Simulation summary

We ran r2SCAN+U on NaAgCu2O4 [P-1] and found that its calculated lowest direct bandgap is 1.07 eV. We ran G0W0 from r2SCAN on Os4GeSi3 [P4/mmm] (start: r²SCAN) and found that its excited-electron lifetime at 2 eV from one-shot GW is 14.0 fs, its inelastic mean free path (IMFP) of 2 eV electrons from G₀W₀ is 6.2 nm, its G0W0 quasiparticle lifetime of holes 2 eV below the Fermi level is 22.5 fs, its inelastic scattering length of holes at 2 eV in the G0W0 approximation is 11.3 nm and its inelastic mean free path (IMFP) of 5 eV electrons from G₀W₀ is 3.4 nm. When MnZnO₂ [Pmn2₁, orthorhombic] is calculated with HSE06, the calculated lowest direct bandgap is 1.78 eV. When NaC₅AsO [R3m, rhombohedral] is calculated with a fit to the RPA's screening (on r2SCAN's bands), the inverse screening radius is 1.10 Å⁻¹. When Hf₂O₁₃S₃ [R3̄c, rhombohedral] is calculated with r2SCAN, the atomic volume is 13.2 A^3/atom. When LiGe2Br5 [C2/m] (window: 150 450) is calculated with HSE06+D3, the position of the strongest Raman peak between 150 and 450 cm⁻¹ (HSE06) is 157 cm⁻¹, the HSE06-calculated scattering efficiency S of the strongest Raman band in the 150–450 cm⁻¹ region is 6862.7 10⁻⁹ per cm and steradian, the HSE06 Raman efficiency summed over all non-longitudinal modes between 150 and 450 cm⁻¹ is 7420.1 10⁻⁹ per cm and steradian, the fraction of the full spectrum's integrated Raman intensity due to the strongest line from 150 to 450 cm⁻¹, calculated with HSE06 is 55 % and the highest Γ-point phonon frequency without LO–TO splitting (HSE06) is 271 cm⁻¹. We ran r2SCAN on ScCaTe₂ [P3̄m1, trigonal] and found that its ΔH_f is -1.56 eV atom⁻¹. When Al₆Mg₅O₁₄ [R3, rhombohedral] is calculated with HSE06, the calculated lowest direct bandgap is 6.99 eV. We ran HSE06 on ceria (CeO2) [Fm-3m] and found that its magnetic moment is 0.00 μB/atom. We ran r2SCAN+U on CaCrO₄ (calcium chromate(VI)) [I4₁/amd, tetragonal] and found that its calculated lowest direct bandgap is 2.60 eV. When Cu₃AgNa₂O₆ [C2/m, monoclinic] (temperature: 300, mass of: Ag, mass: 23.0) is calculated with Boltzmann equation in PET-MAD, on a structure that the potential relaxed and DFT didn't, with Ag's mass set to 23, the coherence fraction κ_C/κ_L at room temperature (MLIP, BTE, one element's mass changed) is 4.00 %, the relative contribution of four-phonon processes to the scattering of heat-carrying modes at room temperature, from the Boltzmann transport equation with a machine-learned potential and one element's atomic mass modified is 15.0 %, the phonon MFP at 50% κ_L accumulation at room temperature from the MLIP-based BTE with the atomic mass of one element modified is 15.6 nm, the a-axis lattice thermal conductivity at room temperature (BTE, machine-learned potential, atomic mass of one element modified) is 3.01 W/m·K, the κ_ph,b (300 K, BTE with an ML potential, modified mass for one atomic species) is 29.15 W/m·K and the phonon thermal conductivity in the c direction at room temperature from the Boltzmann transport equation using a machine-learned interatomic potential, with one element's mass altered is 3.42 W/m·K. Experimentally, ZnSnO3 (R3c) has a band gap of 3.4 eV. We ran HSE06 on LiNbO3-type zinc tin trioxide and found that its calculated lowest direct bandgap is 3.13 eV and its calculated E_gap with SO coupling is 3.12 eV. When Ga₂ZnGeN₄ [I4̄2m, tetragonal] (temperature: 300, grain: 2) is calculated with Boltzmann equation in r2SCAN, the κ_l,avg (300 K, phonon BTE, r2SCAN) is 88.66 W/m·K, the lattice contribution to the thermal conductivity along the least conducting axis at room temperature, calculated by solving the BTE with the r²SCAN functional is 87.01 W/m·K, the lattice thermal conductivity anisotropy ratio κ_max/κ_min at room temperature (BTE, r2SCAN) is 1.06, the mean ratio of phonon line width to phonon frequency at room temperature (DFT-BTE, r2SCAN) is 0.39 %, the wave-like tunneling fraction of the lattice thermal conductivity at room temperature from the Boltzmann transport equation with r2SCAN is 0.20 % and the r2SCAN-BTE mean phonon thermal conductivity κ_ph at room temperature with 2 nm grains is 2.33 W/m·K. When Cs₅NiO₆ [P1, triclinic] is calculated with r2SCAN+U, the atomic volume is 24.9 A^3/atom. When Ti5O9 (P-1) is measured, the formation enthalpy is -4319.5 kJ/mol (298 K). When Ti5O9 [P-1] is calculated with r2SCANh, the ΔH_f is -3.32 eV atom⁻¹. When Cr5O12 [Pbcn] is calculated with r2SCAN+U, the maximum local moment m_max is 2.33 μ_B, the magnetic polarization J is 0.00 T and the E(lowest non-FM order) − E(FM) is -12 meV per magnetic atom. We ran PBEsol on Hf2Zr3Ga3 [P63/mcm] and found that its incompressibility is 120 GPa. We ran r2SCAN on Ni₃Dy₂P₃O [P4/nmm, tetragonal] and found that its incompressibility is 132 GPa. We ran r2SCAN+rVV10 on Sr4O3 [R-3m] and found that its density is 4.51 g/cm³, its energy above the convex hull of competing phases is 96 meV/atom, its cohesive energy (E_coh) is 4.84 eV atom⁻¹ and its total density of states (TDOS) at E_F is 0.31 per eV per atom. We ran r2SCAN0 on ScSe₂ [C2/m, monoclinic] and found that its calculated lowest direct bandgap is 2.61 eV, its density is 4.61 g/cm³ and its energy above the convex hull of competing phases is 54 meV/atom. In the lab, BAs (F-43m) shows a refractive index of 3.29 (at 657 nm, Fabry-Perot interference). When c-boron monoarsenide is calculated with an independent-particle absorption spectrum (r2SCAN, shifted to HSE06's gap), the zero-frequency birefringence at the independent-particle level is 0.000, the polarization anisotropy of the absorption onset is 0.00 eV, the n(0) (IPA) is 2.90, the ε_∞ (IPA) is 8.40 and the calculated absorption onset relative to the band gap is 2.36 eV. As measured, Ti2O3 (corundum, R-3c) has a band gap of 0.1 eV (earlier experiment). We ran r2SCAN+DMFT at 600 K with U = 10 eV and no U on the anions on Ti₂O₃ (dititanium trioxide) [C2/c, monoclinic] (u: 10.0, double counting: following, bands: r2scan, kelvin: 600, wavelength: 633) (remark: as a metal, which may be false) and found that its E_g from paramagnetic DMFT optics is 0.0 eV, its DMFT-calculated reflectivity R at λ = 633 nm is 10 %, its α_DMFT(λ = 633 nm) is 13.6 per μm, its optical spectral weight ratio SW_DMFT/SW_band (0.5 eV cutoff) is 100 %, its solar absorptance α_s of the smooth metallic surface (DMFT) is 62 % and its T_vis of a 10 nm metal film from DMFT is 83 %. When AgCu2AlGeS5 [Cc] is calculated with r2SCAN, the atomic volume is 19.4 A^3/atom. We ran r2SCAN+rVV10 on a (102)-oriented TlCs₂As₇ surface [P2₁2₁2₁, orthorhombic] and found that its surface energy per unit area is 0.22 J/m².